DFT results

We ran DFT (PBE) on W2CuAl5 (P4/mmm) and found that its formation energy from the elements is -0.14 eV/atom.

When a 2D sheet of CeLaTe₆ (in-plane strain: -0.5%, biaxial) is calculated with DFT (r2SCAN) (remark: doubtful), the workfunction is 4.94 eV.

When HfB (hafnium monoboride) (Fm3̄m) (at the lattice parameters of HfC) is calculated with DFT (r2SCAN), the B_0 is 278 GPa.

We ran DFT (PBEsol) on Ba2SnTiO6 (P4mm) (started as P4mm) and found that its formation energy from the elements is -2.75 eV/atom.

We ran rev-vdW-DF2 on RhTe2 (P-3m1) (on the lattice of CoTe2) and found that its DOS within ~0.2 eV of E_F is 0.492 states/eV per atom, its average electron speed at the Fermi level is 6.991 10⁵ m/s, its orientationally averaged unscreened plasma frequency is 5.834 eV, its intraband plasma frequency ω_p (E ∥ ab) is 6.239 eV, its intraband plasma energy for polarisation parallel to the c axis is 4.924 eV and its orientationally averaged ρλ figure of merit is 11.66 10⁻¹⁶ Ω m².

We ran DFT (r2SCAN) on AlB₃P₄ (Amm2) and found that its electron effective mass is 0.32 m₀.

We ran PBE0@PBE on Cs₂SnF₆ (cesium hexafluorostannate) (Fm3̄m) and found that its calculated electronic band gap is 8.89 eV.

When K2TaNbO6 (P4/mmm) (+5.4% shear strain between [001] and [100]) is calculated with DFT (LDA) (remark: doubtful), the electron effective mass is 0.39 m₀.

We ran SevenNet-l3i5 (machine-learned potential) on NaSi (sodium silicide) (I4₁/acd) (remark: doubtful: it relaxed to a cell whose proportions differ from the given one's by over 8%) and found that its V/N is 28.7 Å^3/atom. In the lab, NaSi (C2/c) shows a volume of 24.23 Å³/atom (293 K, diffraction).

When CuAl₃ (Cmmm) is calculated with DFT (PBEsol), the D_calc is 4.056 g/cm³, the average distance from each atom to its closest neighbor is 2.723 Å, the lattice parameter a is 5.446 Å, the unit-cell parameter b is 7.748 Å, the cell parameter along the c axis is 2.804 Å and the average Cu-site bond length (12 nearest neighbors) is 2.756 Å.

When MgZnO2 (P3m1) (at 4 GPa) is calculated with PBE+D3(BJ), the V/N is 11.6 Å^3/atom.

We ran MACE-MPA-0 (machine-learned potential) on YLaAl₂O₆ (P3̄m1) and found that its elastic stiffness coefficient c44 is 114.7 GPa and its Poisson's ratio (Voigt–Reuss–Hill average) is 0.389.

We ran HSE06@PBE on Ba₃O₂Te (I4/mmm) and found that its calculated E_g^dir is 2.113 eV.

When RbGaCuAs₂ (P4̄m2) (at p = 2 GPa) is calculated with DFT (LDA) (remark: doubtful), the DOS within ~0.2 eV of E_F is 0.197 states/eV per atom.

We ran DFT (PBE) on FePt₂Ni (Cmmm) and found that its DOS within ~0.4 eV of E_F is 1.149 states/eV per atom and its highest spin moment of any atom is 2.928 μB.

When Cd₂Hg₂SeSTe₂ (Pmm2) (-2.25% biaxial strain in (010), no Poisson relaxation) is calculated with PET-MAD-S 1.6 (machine-learned potential), the energy relative to the unstrained structure is 10.55 meV per atom and the direction-averaged in-plane stress σ_ip (positive for tension) is -2.495 GPa.